Compound & Space group & Case & Theory & Remark & Result & experiment \\
\hline
Pb$_2$SnTi$_3$O$_9$ & Cmmm & - & mTASK & - & calculated E$_{gap}$ 2.14 eV & - \\
CsMnBr$_3$ & Pm$\bar{3}$m & on the lattice of CsMnCl3 & HSE06 & - & calculated E$_{gap}$ 4.51 eV & - \\
Mo4GaTe4Se4 & F-43m & -0.75% biaxial strain in the (001) plane & r2SCAN & - & electronic DOS in a window of about ±0.4 eV centered on the Fermi energy 0.486 states/eV per atom; spin polarization near the Fermi level -25.23 %; largest local spin magnetic moment μ$_{spin}$ 0.225 μ_B & - \\
Ba2SrCaSe3S & C2/m & C2/m order with 50% unlike pairs & HSE06 & - & total-energy difference E − E(ordered Pm) 8.799 meV per atom & - \\
Ti3CrAl2C2 & P3m1 & - & PBEsol & - & volume 12.8 Å^3/atom & - \\
InPbI3 & Cmcm & - & HSE06@PBE & - & calculated minimum vertical band gap 2.499 eV & - \\
C$_{14}$H$_4$S$_{12}$ & P$\bar{1}$ & at 2 GPa & PET-OMat-S+D3(BJ) (machine-learned potential) & - & volume 13.3 Å^3/atom & C14H4S12 (P-1) at ambient pressure: volume = 15.67 Å³/atom (292 K, diffraction) \\
CdZn$_2$SeTe$_2$ & P3m1 & -0.75% uniaxial strain along [11-20] & TPSSh & - & calculated minimum vertical band gap 0.866 eV & - \\
Cd$_3$HgS$_2$Te$_2$ & R3m & - & Stillinger-Weber (force field) & - & C44 23.14 GPa; ν$_{VRH}$ 0.290; v$_L$ (polycrystal) 3.612 km/s; polycrystalline transverse sound velocity 1.963 km/s; elastic-constant Debye temperature T$_D$ 212.0 K & - \\
Cr4Mo3 & C2/m & +2.25% biaxial strain in the (001) plane & r2SCAN & - & cell parameter a 9.149 Å; unit cell dimension b 4.302 Å; lattice parameter c 4.870 Å; crystallographic density D$_x$ 8.629 g/cm³; average nearest-neighbor distance 2.548 Å; shortest Mo–neighbor distance in the first coordination shell 2.586 Å & - \\
C$_{14}$H$_{10}$N$_4$O$_4$ & P$\bar{1}$ & at 1.5 GPa & rVV10 & - & volume 9.3 Å^3/atom & C14H10N4O4 (P-1) at ambient pressure: volume = 10.53 Å³/atom (298 K, diffraction) \\
Ba$_2$ZrS$_2$Te$_2$ & I4/mmm & - & r2SCAN & - & volume 31.9 Å^3/atom & - \\
Hg$_3$Zn$_2$S$_5$ & I$\bar{4}$m2 & +1% uniaxial strain along [001], other dimensions held & PET-OMat-S (machine-learned potential) & - & strain energy 0.558 meV per atom; uniaxial normal stress (compression negative) 0.743 GPa & - \\
AlAuB$_4$ & P6/mmm & - & r2SCAN & - & cell parameter a 3.030 Å; lattice parameter c 7.197 Å; crystallographic density D$_x$ 7.751 g/cm³; average nearest-neighbor distance 2.006 Å; shortest Al–neighbor distance in the first coordination shell 2.317 Å; longest Al–X distance (X = first-shell neighbor) 2.317 Å & - \\
BaSr$_2$S$_3$ & C2/m & - & HSE06 & - & crystallographic density D$_x$ 3.865 g/cm³; average nearest-neighbor distance 3.043 Å; cell parameter a 7.548 Å; unit cell dimension b 13.07 Å; lattice parameter c 7.550 Å; conventional unit cell angle β 109.5 deg & - \\
Sr$_2$TeSeV$_4$O$_{16}$ & C2/m & at 4.5 GPa & r2SCAN & - & volume 13.7 Å^3/atom & - \\
CdGaSbSe & R3m & - & r2SCAN & - & cell parameter a 4.329 Å; lattice parameter c 21.35 Å; crystallographic density D$_x$ 5.505 g/cm³; average nearest-neighbor distance 2.566 Å & - \\
KYbBr3 & Pm-3m & - & r2SCAN+SOC & - & volume 35.1 Å^3/atom & - \\
RaVSeO₆ & #149 & pressure: 6 GPa & r2SCAN & - & cell parameter a 5.014 Å; lattice parameter c 5.658 Å; crystallographic density D$_x$ 6.091 g/cm³; average nearest-neighbor distance 1.941 Å; mean V-site bond distance (CN = 6) 1.882 Å & - \\
C6H2Br2N2O & P212121 & at 2 GPa & r2SCAN+rVV10 & doubtful & direction-averaged hole mass m$_h$ (harmonic mean) 5.527 m0 & - \\
SiH$_8$ & I$\bar{4}$m2 & at 2 GPa & GLLB-SC & - & direction-averaged hole mass m$_h$ (harmonic mean) 2.251 m0 & - \\
Ag$_3$In$_2$ & P$\bar{3}$m1 & - & M06-SX & - & electronic DOS in a window of about ±0.2 eV centered on the Fermi energy 0.217 states/eV per atom & - \\
CoNi$_3$Al$_4$ & P4/mmm & - & r2SCAN & - & formation energy -0.65 eV per atom & - \\
Cs$_4$Au$_2$BiP & Amm2 & - & PBEsol & - & formation energy -0.45 eV per atom & - \\